Computed values

Formula & Space group & System & Functional & Remark & Result & observed \\
\hline
Ca2In2S5 & P-3m1 & +1.6% biaxial strain in the (0001) plane & r2SCAN+D3(BJ) & - & average volume per atom 25.3 Å^3/atom & - \\
monoclinic Sc$_2$Ge$_2$S$_7$ & C2/m & - & r²SCAN & - & average volume per atom 23.3 Å^3/atom & - \\
orthorhombic Sc$_3$Pt$_2$Al & Immm & (001)-plane biaxial strain: -3%, cell clamped out of plane & r²SCAN & - & mean nearest-neighbor separation 2.677 angstrom; distance from aluminum to the closest atom in its first coordination shell 2.741 angstrom; maximum first-shell Al–neighbour separation r$_{max}$ 3.099 angstrom & - \\
L10 MnPd & P4/mmm & - & LDA & - & average volume per atom 13.5 Å^3/atom & volume = 14.84 Å³/atom (diffraction) \\
monoclinic In$_4$Al$_3$P$_6$Sb & Cm & - & r2SCAN+D3(BJ)-ATM & - & orientationally averaged electronic relative permittivity ε$_r$,∞ 9.122; directionally averaged long-wavelength refractive index 3.020 & - \\
tetragonal ZrRuCoP$_2$ & I-4m2 & - & PBEsol+DMFT & - & maximum dynamically screened moment of a d shell in the paramagnetic state 0.134 μ_B; maximum instantaneous local moment of a d shell 1.418 μ_B; QP mass enhancement 1.171 & - \\
cubic Pt$_2$CuAl & Fm-3m & - & GAM & - & near-Fermi-level density of states (DOS, window half-width ≈ 0.2 eV) 0.477 states/eV per atom; average v$_F$ 6.164 10⁵ m/s; structural energy difference relative to the I4/mmm form 21.95 meV/atom & - \\
orthorhombic Sc$_4$AgAl$_3$ & Pmmm & - & PET-OMAD-S (machine-learned potential) & - & average volume per atom 19.0 Å^3/atom & - \\
tetragonal YCuMnGe$_2$ & I-4m2 & uniaxial strain ε = +0.75% along [110] & PBEsol & without LO-TO splitting & highest Γ-point phonon frequency 270 cm⁻¹ & - \\
rhombohedral NaAg$_2$InCl$_6$ & R3 & -3% (0001) biaxial strain & HSE06 & - & theoretical smallest valence-to-conduction band gap at the same k-point 3.264 eV & - \\
tetragonal ZrScFePd & I4/mmm & - & PBEsol & - & near-Fermi-level density of states (DOS, window half-width ≈ 0.4 eV) 0.740 states/eV per atom; electron spin polarization in an energy window around E$_F$ 7.38 %; VRH shear modulus G 42.31 GPa; Hill Young's modulus E$_H$ 115.6 GPa; highest Gamma-point phonon wavenumber of the calculated cell 265.8 cm⁻¹; highest spin magnetic moment among all atomic sites 0.254 μ_B & - \\
ZnCdN12 & P1 & - & r²SCAN & - & average volume per atom 15.1 Å^3/atom & - \\
orthorhombic TaPt$_5$ & Cmmm & - & HSE06 & - & formation enthalpy -0.66 eV/atom & - \\
monoclinic Zr$_2$RhGe & P2$_1$/m & - & r2SCAN+rVV10 & - & average volume per atom 18.7 Å^3/atom & - \\
chalcopyrite cadmium silicon phosphide & - & pressure: 0.5 GPa & r²SCAN & - & lowest q = 0 optical phonon frequency ν$_{opt}$ (minus sign if imaginary) 69.28 cm⁻¹; average lattice thermal conductivity at 300 K 13.32 W/m-K; basal-plane (⊥ c) lattice thermal conductivity at T = 300 K 13.71 W/m-K; lattice thermal conductivity parallel to c (300 K) 12.55 W/m-K; mean κ$_{lat}$ of the monoisotopic crystal at T = 300 K 13.74 W/m-K & CdSiP2 (I-42d) at ambient pressure: thermal conductivity = 13.6 W/(m K) (295 K); CdSiP2 (chalcopyrite, I-42d) at ambient pressure: thermal conductivity = 13.6 W/(m K) (single crystal) \\
alpha-titanium & - & - & r²SCAN & - & elastic stiffness coefficient c$_{13}$ 75.98 GPa; elastic stiffness coefficient c$_{33}$ 196.9 GPa; elastic stiffness coefficient c$_{44}$ 51.97 GPa; ν$_{VRH}$ 0.305; longitudinal sound speed in the polycrystalline material 6.393 km/s; aggregate shear-wave velocity V$_S$ 3.387 km/s & C13 = 69 GPa (hcp, single crystal, 298 K), C33 = 180.7 GPa (single crystal, 300 K), C44 = 46.7 GPa (single crystal, 300 K), Poisson's ratio = 0.35 (298 K), longitudinal speed of sound = 6.07 km/s (polycrystal, 295 K), transverse speed of sound = 3125 m/s (298 K) \\